{"formula": "BaFBr", "sg": "P4/nmm", "case": "with the lattice vectors of BaFCl", "xc": "PBE0", "calculated electronic band gap [eV]": 6.58, "expt.": "unstrained BaFBr (P4/nmm): band gap = 8.3 eV (excitation spectrum threshold)"}
{"formula": "AlN", "case": "-0.8% (10-10) biaxial strain", "xc": "HSE06", "calculated electronic band gap [eV]": 5.62, "expt.": "unstrained AlN (adamantine, P63mc): band gap = 6.2 eV (300 K)"}
{"formula": "B-Ta2O5", "sg": "C2/c", "case": "+0.75% (010) biaxial strain", "xc": "r2SCAN", "remark": "doubtful", "electron effective mass m* [m0]": 2.39}
{"formula": "Sn3ZrS4Se4", "sg": "P3m1", "case": "(0001) biaxial strain, ε∥ = +2.4%, ε⊥ = 0", "xc": "PBE+D3(BJ)", "calculated electronic band gap [eV]": 0.37}
{"formula": "zinc-blende AlP", "sg": "F-43m", "xc": "HSE06", "calculated electronic band gap [eV]": 2.41, "expt.": "band gap = 2.45 eV (300 K, indirect)"}
{"formula": "Al2CoLi", "sg": "Fm-3m", "xc": "PBE", "remark": "without LO-TO splitting", "highest Γ-point phonon frequency [cm^-1]": 480}
{"formula": "α-quartz SiO2", "case": "+3.6% (0001) biaxial strain", "xc": "non-SCC DFTB (tight binding)", "energy relative to the unstrained structure [meV atom⁻¹]": 7.104, "average of the two in-plane principal stresses (tension taken as positive) [GPa]": 2.500}
{"formula": "ordered Ta0.5Nb0.5W", "sg": "F-43m", "xc": "rev-vdW-DF2", "V/N [Å3/atom]": 16.7}